DFT results

We ran our DFT code (PBE) on Pt supported on Ru-covered Ir(111) at 50°C under an external strain of +2% and found that its d-band centre is -2.65 eV, its lowest exchange energy with the second layer is 0.66 eV, its CO adsorption energy is -1.34 eV, its M-CO stretch of atop CO is 465 cm⁻¹ and its C-O stretch of atop CO is 2063 cm⁻¹.

When SiC: 4H-SiC with 3 H added and 1 Si removed, in charge state +1, structure ea6094 is calculated with r²SCAN, the energy from the start is -10.20 eV.

When PtTl2 in I4/mcm is calculated with GGA-PBE, the volume is 23 Å³ per atom. Experiment gives it a volume of 21.58 Å³/atom (diffraction).

When NdOS in Cmce is calculated with r²SCAN, the mean surface energy of the equilibrium shape is 0.82 J/m², the share of the equilibrium shape on its main form of face is 63 %, the flatness of the equilibrium shape is 1.39, the elongation of the equilibrium shape is 1, the sphericity of the equilibrium shape is 0.90 and the formation energy of a 5 nm particle is -2.683 eV per atom.

When the (101) surface of ZrAsS in P4/nmm is calculated with r2SCAN+rVV10, the surface energy is 0.9 J/m².

We ran VASP (PBEsol with hybrid band edges) on 10^20.46 cm⁻³ Nb-doped WS2 from growth at 775 °C and anion share 0.6 and found that its log10 of the holes per cm³ is 20.46 and its supersaturation is 0.244 eV.

When CuGaSe2 doped to 10^18.5 cm⁻³ with zinc, grown at 750 °C in 10^−2 bar of hydrogen with anion and copper shares of 1 and 1 respectively, and subsequently annealed at 400 °C is calculated with our DFT code (r2SCAN), the acceptor level is 0.0408 eV.

We ran r2SCAN+rVV10 on the (001) surface of Ti2La2Ge2H3 in I4/mmm and found that its work function is 3.4 eV.